Simulation summary

Task: estimate the r²SCAN+rVV10 result for monoclinic SrCaIBr$_3$ in No. 14.
Answer: lowest optical vibration at Γ 33 cm⁻¹, highest vibration at Γ, with the longitudinal shift 225 cm⁻¹ and mean frequency of the polar vibrations 86 cm⁻¹

Q: What does r2SCAN give for perovskite manganese titanate?
A: The lowest optical vibration at Γ is -100 cm⁻¹ and the highest vibration at Γ, without the longitudinal shift is 767 cm⁻¹.
Experiment gives MnTiO3 (ilmenite, R-3) a highest zone-centre phonon of 684 cm⁻¹ (ceramic, 300 K, Raman spectroscopy).

Task: estimate the r²SCAN+rVV10 result for NaPO3 in P21.
Answer: lowest optical vibration at Γ 86 cm⁻¹ and highest vibration at Γ, with the longitudinal shift 1362 cm⁻¹

Q: What does r²SCAN+rVV10 give for orthorhombic thallium thiocyanate in No. 57?
A: The lowest optical vibration at Γ is 28 cm⁻¹ and the highest vibration at Γ, with the longitudinal shift is 2075 cm⁻¹.